* rhombohedral TlCuAgInCl6 (No. 146): DFT (PBEsol) (remark: doubtful: the cell and its end members may not have kept one structure) E_mix (ref. TlCu2InCl6 and TlAg2InCl6, both R-3) 6.315 meV per atom
* trigonal CuAu2AgIn (No. 156): PET-OMat-S (machine-learned potential) C11 107.2 GPa, C12 98.77 GPa, C13 64.37 GPa, C33 147.5 GPa, C44 17.22 GPa
* trigonal LiRuF6 (No. 149): DFT (PBEsol) Voigt–Reuss–Hill shear modulus 15.70 GPa, Hill-averaged Young's modulus 39.47 GPa, C11 46.71 GPa, C12 15.43 GPa, C13 14.80 GPa, C33 61.76 GPa
* orthorhombic LiTiNO (No. 59): SevenNet-l3i5 (machine-learned potential) V/N 9.3 Å^3/atom
* CsGeSbBr6 (P312): r2SCAN0 calculated band gap 4.35 eV
* tetragonal Ti4TaRu3Al2 (No. 99): MACE-MPA-0 (machine-learned potential) lowest optical-branch frequency at the BZ center (negative for an imaginary mode) 57.44 cm-1
* triclinic Zr3PtS4Se2Te2 (No. 1): BEEF-vdW V/N 26.9 Å^3/atom
* tetragonal LaFe2C2 (No. 139), +4.5% biaxial strain in the (001) plane: r2SCAN meta-GGA lattice parameter a 3.595 Å, cell length c 9.955 Å, density ρ 7.088 g cm⁻³, average nearest-neighbor distance ⟨dNN⟩ 2.171 Å, shortest C–neighbor distance in the first coordination shell 1.947 Å, longest center-to-vertex distance in the C coordination polyhedron 1.947 Å
* triclinic LiAgIn2Se3S (No. 1): MACE-MPA-0+D3(BJ) (machine-learned potential) E_f -0.66 eV/atom
* tetragonal CrZnAl2 (No. 119): LAK (remark: doubtful: a missing or small moment may come from starting with too little spin, or none) mean density of states in a window of roughly ±0.2 eV centred on EF 0.215 states/eV per atom, mean Fermi speed 1.519 10⁵ m/s
* TiSiO4 (I-4), +2% biaxial strain in the (001) plane, other dimensions held: DFT (PBEsol) calculated band gap 3.84 eV
* tetragonal ordered ScAl0.5Ga0.5 (No. 123): HSE06 hybrid DFT (remark: doubtful: it includes the strain energy of another functional's geometry) E_f -0.55 eV/atom
* Ti3In2Al (P4/mmm), on the lattice of Sc3In2Al: r2SCAN meta-GGA mean density of states in a window of roughly ±0.2 eV centred on EF 0.927 states/eV per atom, unscreened plasma energy averaged over polarisation directions 3.279 eV, intraband plasma frequency ωp (E ∥ ab) 3.791 eV, (ρλ)_avg over directions 15.51 10⁻¹⁶ Ω m², in-plane ρλ product 11.57 10⁻¹⁶ Ω m², c-axis resistivity scaling figure of merit (ρ0λ) 48.64 10⁻¹⁶ Ω m²
* hexagonal Ni2Si3 (No. 194): r2SCAN meta-GGA E_f -0.38 eV/atom
* orthorhombic MgHgTeSe (No. 25): PET-MAD-S 1.6 (machine-learned potential) highest zone-center phonon frequency of the computed cell 269.7 cm-1, E_mix (ref. MgHgTe2 and MgHgSe2, both P-4m2) 14.08 meV per atom
* orthorhombic TaW3 (No. 63): BEEF-vdW mean density of states in a window of roughly ±0.2 eV centred on EF 0.369 states/eV per atom
* rhombohedral Pb3Cl3IBr2 (No. 146): rVV10 average electron effective mass 0.41 m_e
* monoclinic SnSi6C (No. 6): WC E_f 0.22 eV/atom
* Y2IrSi (Amm2), -1% uniaxial strain along [001]: AM05 calculated band gap 0.00 eV
* cubic caesium hexafluorohafnate (Cs2HfF6) (No. 225): r2SCAN meta-GGA V/N 21.5 Å^3/atom [measured: Cs2HfF6 (P-3m1): volume = 19.65 Å³/atom (diffraction)]
* trigonal Al3PAsSb (No. 156): PET-MAD-S 1.6 (machine-learned potential) C44 33.78 GPa, Poisson's ratio from the Hill-averaged bulk and shear moduli 0.260, empirically predicted hardness HV 5.582 GPa, longitudinal acoustic velocity (polycrystalline average) 5.678 km s⁻¹, isotropic aggregate VS 3.232 km s⁻¹, ΘD (elastic) 370.1 K
* orthorhombic Mg2Cd2STe3 (No. 25): DFT (PBEsol) isotropic aggregate VS 1.722 km s⁻¹, ΘD (elastic) 183.8 K
* trigonal Pt3TeSe5 (No. 156): HSE06+D3(BJ) E_f -0.46 eV/atom
* orthorhombic ordered Sn0.6Si0.4 (No. 44), +1% uniaxial strain along [010], other dimensions held: r2SCAN meta-GGA (remark: without LO-TO splitting) maximum zone-center phonon frequency (no LO-TO splitting) 382 cm-1